Calculated properties

* VWCr₂N₂ in P4mm: DFT (PBE) (remark: doubtful) formation energy -0.46 eV/atom
* MnFePtPd in Pmmm: PET-OMat-S (machine-learned potential) (remark: not the ground state) incompressibility 143 GPa
* marcasite-type RuTe₂ in Pnnm: PET-MAD-S 1.6 (machine-learned potential) atomic volume 23.1 A^3/atom [experiment: volume 22.66 Å³/atom (diffraction)]
* PbSnC₂ in P4̄m2: PET-OMAD-S (machine-learned potential) incompressibility 113 GPa